Calculated properties

Task: estimate the DFT (PBEsol) result for ScPtPd₂ (No. 123) (P = 15 GPa) (remark: without LO-TO splitting).
Answer: maximum zone-center phonon frequency (no LO-TO splitting) 260 cm⁻¹

Q: What does r2SCAN+D3(BJ) give for HfSe2I2 (C2/m)?
A: The cell volume per atom is 32.3 Å^3/atom.

Task: estimate the r2SCAN+SOC result for Ta2Nb7 (C2/m) (+2% biaxial strain in the (100) plane, other dimensions held).
Answer: near-Fermi-level density of states (DOS, window half-width ≈ 0.2 eV) 1.460 states/eV per atom

Task: estimate the DFT (PBEsol) result for CaAg2TiS4 (I-4).
Answer: heat of formation -0.98 eV per atom

Q: What does DFT (PBEsol) give for Zn₄HgS₅ (No. 160)?
A: The frequency of the lowest Γ-point optical mode (negative values denote imaginary frequencies) is 27.02 cm⁻¹.

Task: estimate the DFT (PBEsol) result for Y2OS2 (Ibam).
Answer: bulk modulus B 99 GPa

Q: What does r2SCAN+rVV10 give for GeCrTe₃ (No. 148)?
A: The maximum spin magnetic moment on a single atom is 3.316 μB.
Experiment gives it an ordered moment of 3 μB (layered van der Waals crystal, ferromagnetic, single crystal, for Cr, 10 K, magnetization).

Task: estimate the DFT (PBEsol) result for BaLaScHfO₆ (No. 146).
Answer: static ε_r 18.4

Task: estimate the rVV10 result for ZnSc₂GeO₆ (No. 164).
Answer: cell volume per atom 12.4 Å^3/atom

Task: estimate the MS1 result for orthorhombic zinc silicon nitride.
Answer: cell volume per atom 10.4 Å^3/atom

Q: What does HSE06 hybrid DFT give for CdZnO₂ (No. 194)?
A: The cell volume per atom is 15.4 Å^3/atom.

Task: estimate the DFT (PBEsol) result for KNaCa2I2Br4 (Amm2).
Answer: static ε_r 8.4

Q: What does r2SCAN+rVV10 give for MnCoNi₄ (No. 47)?
A: The near-Fermi-level density of states (DOS, window half-width ≈ 0.4 eV) is 0.860 states/eV per atom, the spin polarization near E_F is -60.81 % and the maximum spin magnetic moment on a single atom is 3.609 μB.

Q: What does DFT (PBEsol) give for LaIrSb (No. 194)?
A: The in-plane ρλ product is 16.66 10⁻¹⁶ Ω m², the ρλ along the c-axis is 8.429 10⁻¹⁶ Ω m² and the Poisson's ratio ν_H in the Hill approximation is 0.416.

Task: estimate the RPA@r2SCAN result for Mg₃ZnSi₂O₈ (No. 166).
Answer: heat of formation -2.89 eV per atom

Task: estimate the WC result for TlScF₆ (No. 148) (uniaxial [0001] strain of +3.6%).
Answer: calculated E_gap 4.15 eV

Q: What does HISS give for NaLiCdSiS₂Se₂ (No. 1)?
A: The calculated E_gap is 3.24 eV.

Task: estimate the BEEF-vdW result for BaCu₃O₄ (No. 65) (+3% isotropic strain within the (010) plane).
Answer: near-Fermi-level density of states (DOS, window half-width ≈ 0.2 eV) 0.281 states/eV per atom, spin polarization near E_F 7.01 %, maximum spin magnetic moment on a single atom 0.325 μB, strain energy per atom 11.32 meV/atom and mean in-plane stress (negative in compression) 3.884 GPa

Task: estimate the r2SCAN meta-GGA result for Na₂AgTlCl₆ (No. 146).
Answer: heat of formation -1.33 eV per atom

Task: estimate the HSE06 hybrid DFT result for TiWN (No. 157).
Answer: calculated E_gap 0.00 eV

Q: What does AM05 give for Pb₃SnSTe₃ (No. 160) (uniaxial [0001] strain of -2%)?
A: The strain energy per atom is 1.668 meV/atom and the uniaxial stress σ (positive in tension) is -0.842 GPa.

Q: What does HISS give for TiPd₇ (No. 225) (+1.5% isotropic strain within the (001) plane)?
A: The near-Fermi-level density of states (DOS, window half-width ≈ 0.2 eV) is 0.497 states/eV per atom, the strain energy per atom is 4.248 meV/atom and the mean in-plane stress (negative in compression) is 2.840 GPa.

Task: estimate the DFT (PBEsol) result for Rb₂GeF₄Br₂ (No. 139) (+1.5% isotropic strain within the (100) plane).
Answer: strain energy per atom 1.002 meV/atom and mean in-plane stress (negative in compression) 0.419 GPa

Task: estimate the r2SCAN meta-GGA result for MgZnGe (No. 216) (remark: without LO-TO splitting).
Answer: maximum zone-center phonon frequency (no LO-TO splitting) 235 cm⁻¹

Task: estimate the DFT (PBEsol) result for Ti₄CuInN₂ (No. 187).
Answer: cell volume per atom 13.1 Å^3/atom

Q: What does DFT (PBEsol) give for CuAgCdSiSe₂Te₂ (No. 1)?
A: The v_t (polycrystal) is 1.817 km/s and the Debye temperature (elastic) is 205.4 K.

Q: What does PET-OMAD-S (machine-learned potential) give for SrZnSi₃ (No. 107)?
A: The elastic constant C44 is 43.15 GPa, the Poisson's ratio ν_H in the Hill approximation is 0.319, the aggregate compressional wave velocity V_P is 5.059 km/s, the v_t (polycrystal) is 2.611 km/s and the Debye temperature (elastic) is 327.4 K.

Task: estimate the r2SCAN+D3(BJ) result for SrHfV2O8 (P-3m1).
Answer: average electron effective mass 1.25 mₑ

Task: estimate the PET-OMat-S (machine-learned potential) result for Ni₂Ag₃ (No. 166) (remark: without LO-TO splitting).
Answer: maximum zone-center phonon frequency (no LO-TO splitting) 228 cm⁻¹

Q: What does DFT-LDA give for YOs (No. 194) (remark: without LO-TO splitting)?
A: The maximum zone-center phonon frequency (no LO-TO splitting) is 276 cm⁻¹.

Task: estimate the HSE06 hybrid DFT result for B₂AsSb (No. 115) (sheared by +1.5% between the [100] and [001] axes).
Answer: calculated minimum direct band gap 1.471 eV, strain energy per atom 1.433 meV/atom and tangential stress 1.952 GPa

Task: estimate the r2SCAN meta-GGA result for TlCaRhI₆ (No. 149) (remark: without LO-TO splitting).
Answer: maximum zone-center phonon frequency (no LO-TO splitting) 194 cm⁻¹